Simulation summary

| Crystal | Space group | Case | Theory | Remark | Calculated energy band gap [eV] | experimental value |
|---|---|---|---|---|---|---|
| B19 VPt | - | - | r²SCAN+rVV10 | - | 0.00 | - |
| PbMn₂F₆ (lead manganese fluoride) | P3̄1m, trigonal | - | PBEsol+DMFT | - | 5.83 | - |
| In4Pd6SnPb | C2/m | +1% biaxial strain in the (100) plane, other dimensions held | DFT-HSE06 | - | 0.00 | - |
| Hf-Fe compound HfFe₂ | Fd3̄m, cubic | - | DFT-HSE06 | - | 0.00 | - |
| TaPtSe₄ (tantalum platinum selenide) | P2/m, monoclinic | - | rev-vdW-DF2 | - | 0.00 | - |
| Fe-Ga compound Fe₅Ga | P4/mmm, tetragonal | - | r²SCAN+SOC | - | 0.00 | - |
| tetragonal SrTiO₃ | I4/mcm, tetragonal | biaxially strained by -3% in the (001) plane, cell otherwise fixed | PBEsol0 | - | 4.35 | unstrained SrTiO3 (perovskite, I4/mcm): band gap 3.26 eV (single crystal, 3 K, optical absorption) |
| CrAu2Ni | I-4m2 | -3.6% uniaxial strain along [110] | OFR2 | - | 0.00 | - |
| SiSb4Te7 | P-3m1 | +2.4% biaxial strain in the (0001) plane | DFT-HSE06 | - | 0.40 | - |
| ordered Si₀.₃₇₅Ge₀.₆₂₅ | R3m, rhombohedral | biaxially strained by -1.5% in the (0001) plane | evGW0@r²SCAN | - | 0.90 | - |
| Ag-Ga compound Ag₄Ga₃ | I4mm, tetragonal | - | DFT-PBEsol | - | 0.00 | - |
| Cs₄IrS₄ (cesium iridium sulfide) | C2/m, monoclinic | under uniaxial strain of +3% in the [100] direction, other dimensions fixed | DFT-HSE06 | not the ground state | 0.89 | - |
| Fe-Ni compound Fe₇Ni | I4/mmm, tetragonal | - | N12 | - | 0.00 | - |
| Tl₂VSCl₅ | I4mm, tetragonal | biaxially strained by +3% in the (001) plane | TASK | doubtful: the result may owe much to the strain of another method's geometry | 1.17 | - |
| InGaAl5As7 | R3m | - | DD-r²SCANH | - | 1.71 | - |
| CsInS₂ (cesium indium sulfide) | R3̄m, rhombohedral | - | r²SCAN0 | - | 3.88 | - |
| Ag-Ni-Sn compound AgNiSn | F4̄3m, cubic | - | DFT-PBEsol | - | 0.00 | - |
| La-Pt-Ni-Pd compound La₂Pt₈NiPd | P6₃/mmc, hexagonal | - | DFT-HSE06 | - | 0.00 | - |
| CsNaOsO₄ (cesium sodium osmium oxide) | I4̄, tetragonal | uniaxial [001] strain of +1% | DFT-HSE06 | - | 2.40 | - |
| C₄H₈N₁₂S₆ | P2₁/c, monoclinic | - | HSEsol+SOC | - | 1.07 | - |
| Cr-Ru-Ir compound CrRu₂Ir₆ | C2/m, monoclinic | biaxially strained by -0.8% in the (001) plane | DFT-PBEsol | - | 0.00 | - |
| LuZnPO | R3̄m, rhombohedral | uniaxial [0001] strain of -1.2% | DFT-HSE06 | - | 1.93 | - |
| Ta-V-W compound Ta₄VW₅ | P4/mmm, tetragonal | - | DFT-HSE06 | - | 0.00 | - |
| Mo₂GaC MAX phase | P6₃/mmc, hexagonal | shear strain of +2.25% between the [11̄00] and [112̄0] directions | mBEEF | - | 0.00 | unstrained Mo2GaC (MAX phase, P63/mmc): band gap 0 eV (a metal, no gap) |
| Sc6ZnHgN2 | R32 | - | M06-SX | - | 0.00 | - |
| La₄Ti₃O₁₂ (lanthanum titanium oxide) | R3̄, rhombohedral | - | mBJ | - | 3.76 | band gap 3.95 eV (powder, diffuse reflectance onset) |
| KYIn2Cl6 | R3 | R3 order with 100% unlike pairs | DFT-HSE06 | - | 4.70 | - |
| P₄S₉ | P2₁/c, monoclinic | - | DFT (LDA) | - | 2.35 | - |
| Mn2CoInN | P4/mmm | +2% biaxial strain in the (001) plane | sX-LDA | - | 0.00 | - |
| MgAu₄As₂ (magnesium gold arsenide) | P4₂/mnm, tetragonal | at the lattice parameters of MgAu₄P₂ | DFT-HSE06 | - | 0.00 | - |
| PdCoNiAuIn₆ | Pm, monoclinic | biaxially strained by -1.5% in the (001) plane | DFT-r2SCAN | - | 0.00 | - |
| C₁₀H₈BCl₂N₂ | P1̄, triclinic | - | HSE06+D3(BJ) | - | 0.31 | - |